DFT results

ordered In0.25Ga0.75P0.75Sb0.25 [Cm, No. 8] | PBEsol | atomic volume 23.4 A^3/atom
W2AlInO8 [Pmmm] | r2SCAN | atomic volume 11.2 A^3/atom
calcium hydride fluoride [F-43m, No. 216] | HSE06 | atomic volume 13.5 A^3/atom
KNaZnO2 [C2/c] | r2SCAN | atomic volume 14.9 A^3/atom [lab value: KNaZnO2 (P21/c): volume 15.13 Å³/atom (diffraction)]